Computed values

rock-salt YbAs by optB86b-vdW → m_spin(Yb) 0.00 μ_B; vs measured: ordered moment = 0.85 μB (rock salt, for Yb, earlier experiment)